Computed values

Crystal & Symmetry & System & Method & Remark & Result & observed \\
\hline
orthorhombic tungsten telluride & - & tellurium-site iodine (site 1 of 4), 6.25% I doping & PBE+D3(BJ) & - & lattice parameter a 3.496 Å; unit-cell parameter b 6.245 Å; cell parameter along the c axis 13.82 Å; mean dopant-site bond length (CN = 3) 2.854 Å; change in average atomic volume 1.728 % & - \\
Ge$_{2}$Sc$_{2}$Te$_{5}$ & No. 164 & scandium-site mercury, on 1 of 8 sublattice sites & MACE-MPA-0 (machine-learned potential) & doubtful: it includes the strain energy of another functional's geometry & substitution energy E$_{sub}$ 2.50 eV & - \\
In$_{3}$GaN$_{3}$As & No. 156 & neutral gallium vacancy, 32-atom supercell & r2SCAN & - & computed HOMO-LUMO gap 0.000 eV & - \\
Pb5SnO6 & Pm & sheet, 2 layers & rVV10 & - & average distance from each atom to its closest neighbor 2.301 Å; geometric thickness (center to center of the outermost atoms) 7.531 Å; mean layer spacing 5.083 Å & - \\
zinc-blende CuCl & F-43m & (110) surface, 3.8 Å film & r2SCAN & - & E$_{vac}$ − E$_{VBM}$ 4.80 eV & - \\
Ta$_{2}$Nb$_{4}$C$_{3}$ (tantalum niobium carbide) & No. 12 & neutral antisite tantalum on the niobium sublattice (site 1 of 2), supercell size: 27 atoms, reference: pure elements & r2SCAN & doubtful: it includes the strain energy of another functional's geometry & defect formation enthalpy ΔH$_{f}$ -0.26 eV & - \\
yttrium orthoaluminate & No. 167 & - & SCAN & doubtful: it includes the strain energy of another functional's geometry & enthalpy of formation -3.72 eV/atom & YAlO3 (perovskite, Pnma): formation enthalpy -1813.4 kJ/mol (298 K) \\
M'-yttrium tantalate & No. 13 & - & HSE06@PBE & - & computed lowest direct bandgap 6.354 eV & YTaO4 (C2/c): band gap 5.0 eV (transmittance) \\
K$_{6}$Si$_{2}$O$_{7}$ & No. 14 & oxygen-site chlorine (site 3 of 4), on 1 of 14 sublattice sites & PBE+D3(BJ) & - & computed maximum bandgap in the neighbourhood of the Fermi energy 3.131 eV; computed HOMO-LUMO gap 0.000 eV & - \\
TiGeO4 & Cmmm & (010) surface, 9.6 Å film & PBE & - & E$_{vac}$ − E$_{VBM}$ 7.42 eV & - \\
Ta$_{3}$CN$_{2}$ & No. 155 & tantalum-site titanium, on 1 of 12 sublattice sites & LDA & - & DOS within ~0.4 eV of E$_{F}$ 0.477 states/eV per atom & - \\
KCu$_{3}$O$_{2}$ (potassium copper oxide) & No. 166 & neutral copper vacancy, 24-atom supercell & PBE+D3 & - & computed maximum bandgap in the neighbourhood of the Fermi energy 1.283 eV; computed HOMO-LUMO gap 0.000 eV & - \\
Pb$_{2}$HfTiO$_{6}$ (lead hafnium titanium oxide) & No. 99 & lead-site aluminum, on 1 of 8 sublattice sites & optB88-vdW & doubtful: the moment doesn't fit the electron count, so bands are partly filled on this k-mesh & total spin moment per cell 0.700 μB; largest on-site spin moment 0.164 μB & - \\
ordered PbTe$_{0.5}$S$_{0.5}$ & No. 123 & - & LDA & - & computed E$_{g}$ 0.00 eV & - \\
intermetallic TiWMoNi(110) & No. 216 & 6.6 Å slab & SevenNet-0 (machine-learned potential) & - & surface formation energy 2.34 J m⁻² & - \\
ScBiSb2Te6 & Cm & sheet, 1 layer & rVV10 & - & average distance from each atom to its closest neighbor 2.996 Å; geometric thickness (center to center of the outermost atoms) 7.476 Å; lattice parameter a 4.317 Å; unit-cell parameter b 7.545 Å & - \\
InAl2P2As & P3m1 & (11-20) surface, 4.0 Å film & LDA & - & electron affinity (EA) 3.80 eV & - \\
sphalerite (zinc sulphide) & - & (110) surface, 9.5 Å slab & PBE+D3(BJ) & - & electron affinity (EA) 3.60 eV & electron affinity 3.8 eV ((110) face, photoemission ionisation energy minus band gap) \\
HfGeTiSiO$_{8}$ & No. 119 & - & PBEsol & - & direction-averaged hole mass m$_{h}$ (harmonic mean) 5.481 m_0 & - \\
Cd4ZnS3Se2 & R3m & - & MACE-MPA-0 (machine-learned potential) & - & elastic tensor component C$_{44}$ 12.44 GPa; Poisson's ratio ν$_{H}$ in the Hill approximation 0.358 & - \\
chalcopyrite NaPN$_{2}$(110) & - & 10.5 Å slab & r2SCAN & - & computed E$_{g}$ 3.37 eV & - \\
RuNiGe$_{2}$ (ruthenium nickel germanide) & No. 123 & (110) surface, 6.5 Å slab & PET-OMat-S (machine-learned potential) & - & surface formation energy 0.70 J m⁻² & - \\
wurtzite indium(III) arsenide(10$\bar{1}$0) & - & 11.2 Å slab & PBEsol & - & E$_{vac}$ − E$_{VBM}$ 4.88 eV & InAs (F-43m): ionisation energy 5.42 eV \\
intermetallic Ti$_{3}$Nb$_{3}$Bi$_{2}$(10$\bar{1}$0) & No. 155 & 4.3 Å slab & SevenNet-0 (machine-learned potential) & - & surface formation energy 1.22 J m⁻² & - \\
TaP & I41md & (110) surface, 8.2 Å film & PBEsol & - & surface formation energy 2.62 J m⁻² & - \\
Ti2SiGeO8 & Immm & - & PBEsol & doubtful & mean electronic dielectric constant ε$_{∞}$ 5.846; mean long-wavelength refractive index 2.418 & - \\
Ge3Si3N8 & R3 & Al substituting for Ge, 1 in 6 & LDA & - & substitution energy E$_{sub}$ -1.23 eV & - \\
AlBN$_{2}$ & No. 8 & nitrogen-site sulfur (site 5 of 6), on 1 of 18 sublattice sites & rev-vdW-DF2 & - & substitution energy E$_{sub}$ 3.14 eV & - \\
TaW$_{3}$S$_{6}$Te$_{2}$ & No. 156 & - & r2SCAN+D3(BJ) & doubtful & DOS within ~0.4 eV of E$_{F}$ 0.251 states/eV per atom & - \\
intermetallic TiAl$_{2}$ & No. 141 & - & LDA & - & enthalpy of formation -0.46 eV/atom & - \\
CaFeCoP$_{2}$ (calcium iron cobalt phosphide) & No. 119 & (100) surface, 7.6 Å slab & PBE & doubtful & electron work function 4.16 eV & - \\
Ti3W3Al2C4 & P-3m1 & - & PBE & - & lattice parameter a 3.068 Å; cell parameter along the c axis 18.57 Å & - \\